r2SCAN+D3(BJ) predicts that NiTe2 (space group R-3m) has an average volume per atom of 25.0 A^3/atom. Experiment gives NiTe2 (P-3m1) a volume of 22.94 Å³/atom (diffraction).